DFT results

- GaAsSe in P2_13: GGA-PBE calculated bandgap energy 0.00 eV
- β-Ga2O3: GGA-PBE average volume per atom 11.0 A^3/atom; vs measured: volume 10.44 Å³/atom (273 K, diffraction)
- Hg6S3F2 in Fmm2: r2SCAN+D4 net magnetization 0.00 Bohr magnetons per atom
- K3MnBr3Cl2 in P6_3/mcm: the learned potential PET-OMATPES, at its own relaxed structure and not DFT's average atomic volume calculated with a machine-learning force field (MLFF) 28.73 A^3/atom, ML-potential formation energy E_form -1.816 eV per atom, energy relative to competing phases (MLIP) 81 meV atom⁻¹
- Sr2Zn9Ga8 in R-3m: r²SCAN average volume per atom 17.6 A^3/atom
- NbIrAl in P-62c: r²SCAN mass density 10.78 g/cm³, E_coh 6.41 eV per atom, density of states at the Fermi energy 0.681 per eV per atom
- NbON in Pmmn: r2SCAN+D3 mass density 5.73 g/cm³, energy above the convex hull of competing phases 159 meV atom⁻¹
- double perovskite Ca2FeReO6: GGA-PBE net magnetization 0.30 Bohr magnetons per atom; vs measured: saturation moment per atom 0.312 μB (polycrystal, 4 K, extraction magnetometry at 30 T)